Calculated properties

PBEsol+DMFT gives RuLaGe$_{2}$ in P2$_{1}$/m a largest local d moment surviving at long times in the paramagnet of 0.063 μ_B, a max. d-shell μ$_{inst}$ of 1.459 μ_B and a quasiparticle mass enhancement of 1.051.

DFT-r2SCAN gives Ba2ZnAl in Imm2 a mean Fermi velocity ⟨v$_{F}$⟩ of 3.871 10⁵ m/s.

DFT-PBEsol gives Ta$_{2}$SrO$_{6}$ in P4/mmm a bulk elastic modulus of 212 GPa.

AM05 predicts that LaRuPb in P4/nmm has an enthalpy of formation of -0.3 eV/atom.

DFT-PBEsol predicts that SnHfLi$_{4}$Na$_{4}$O$_{8}$ in P$\bar{1}$ has an enthalpy of formation of -2.1 eV/atom.

DFT-PBEsol predicts that Ni7CoIn4 in P-6m2 has a V/N of 13 Å³ per atom.

DFT-r2SCAN gives a 2D slab of CuCl$_{2}$ (+2.4% in-plane uniaxial strain perpendicular to the shortest lattice vector) an ionisation energy of 7.1 eV.

When LaSb (Fm-3m) is measured, the volume is 33.93 Å³/atom (diffraction). BLYP predicts that rock-salt LaSb in Fm$\bar{3}$m has a V/N of 37 Å³ per atom.